Computed values

Q: What does rVV10 give for C<sub>10</sub>H<sub>10</sub>Br<sub>4</sub> in P2<sub>1</sub>/c, No. 14 (P = 4 GPa)?
A: The lowest ω<sub>opt</sub>(Γ) (< 0 if imaginary) is 38.56 1/cm.

Q: What does HISS give for C<sub>6</sub>H<sub>7</sub>NS<sub>3</sub> in P2<sub>1</sub>/m, No. 11?
A: The calculated bandgap energy is 2.9 eV.

Q: What does HSE06+D3 give for TeSO<sub>4</sub> in C2/c, No. 15 (P = 8 GPa)?
A: The calculated bandgap energy is 3.8 eV.

Q: What does SevenNet-0 (machine-learned potential) give for Pd<sub>3</sub>CuIn<sub>2</sub> in P3m1, No. 156?
A: The elastic stiffness constant C<sub>44</sub> is 35.58 GPa and the Poisson's ratio (Voigt–Reuss–Hill average) is 0.419.

Task: estimate the HSE12 result for B11 TiAu in P4/nmm (+2% biaxial strain in the (001) plane).
Answer: calculated bandgap energy 0.0 eV

Task: estimate the MN15 result for C28H18N2O2 in P21/c (at 1.5 GPa).
Answer: calculated bandgap energy 2.4 eV
When C28H18N2O2 (P21/c) is measured, the optical gap is 1.7 eV (film, UV-vis absorption edge).

Q: What does DFT-HSE06 give for Cs2FeBrF6 in I4/mmm (spins alternating (110) planes)?
A: The calculated bandgap energy is 3.0 eV.

Q: What does PET-MAD-S 1.6 (machine-learned potential) give for ordered Mg<sub>0.5</sub>Cd<sub>0.5</sub>B<sub>2</sub> in Fmmm, No. 69?
A: The E<sub>f</sub> is 0.1 eV/atom.